DFT results

We ran PBE+U on RbMnSb (P4/nmm) and found that its volume is 33.8 Å³ per atom. Experimentally, it has a volume of 31.60 Å³/atom (diffraction).
We ran DFT-PBE on Rb2Sn2O5 (P4/mmm) (+1.2% uniaxial strain along [100]) and found that its volume is 16.9 Å³ per atom.
We ran GFN1-xTB (tight binding) on BAl$_3$As$_4$ (P$\bar{4}$3m) and found that its volume is 19.3 Å³ per atom.
When CuInNF (R3m) is calculated with PBE+D3(BJ), the volume is 13.0 Å³ per atom.
When Ti$_4$CoAl$_7$ (Imm2) is calculated with AM05, the volume is 15.0 Å³ per atom.
We ran DFT-r2SCAN on cubic perovskite KSnI3 (Pm-3m) and found that its volume is 47.3 Å³ per atom.
When Bi2Te3 (R-3m) (+1.6% biaxial strain in the (0001) plane) is calculated with DFT (LDA), the volume is 33.6 Å³ per atom. In the lab, unstrained Bi2Te3 (R-3m) shows a volume of 33.95 Å³/atom (diffraction).
When Ti$_2$GaAl (P4/mmm) (+0.75% equibiaxial strain in (001)) is calculated with DFT-PBEsol, the volume is 15.6 Å³ per atom.
We ran PET-MAD-S 1.6 (machine-learned potential) on K$_2$RbBiCl$_6$ (Fm$\bar{3}$m) and found that its volume is 37.8 Å³ per atom.
When alpha-NbPd$_3$ (+1.6% equibiaxial strain in (100)) is calculated with DFT-PBE, the volume is 15.8 Å³ per atom. In the lab, unstrained NbPd3 (I4/mmm) shows a volume of 15.01 Å³/atom (diffraction).
We ran RPBE on orthorhombic tridymite (SiO$_2$) (C222$_1$) and found that its volume is 15.0 Å³ per atom. Experimentally, it has a volume of 15.08 Å³/atom (diffraction).
When CoNi3Cu8 (Pm-3m) (-3.6% biaxial strain in the (110) plane) is calculated with DFT-PBE, the volume is 13.5 Å³ per atom.
When NaCa4AsO3 (P-6m2) is calculated with DFT-r2SCAN, the volume is 23.3 Å³ per atom.
When lonsdaleite Si is calculated with SCC-DFTB (tight binding), the volume is 20.4 Å³ per atom. Experimentally, Si (Fd-3m) has a volume of 20.02 Å³/atom (298 K, diffraction).
We ran PBEsol+D3(BJ) on GaInAsSb (R3m) (uniaxial [0001] strain of +3%) and found that its volume is 27.9 Å³ per atom.
We ran DFT (LDA) on Sc$_4$Te$_3$ (R$\bar{3}$m) and found that its volume is 24.3 Å³ per atom.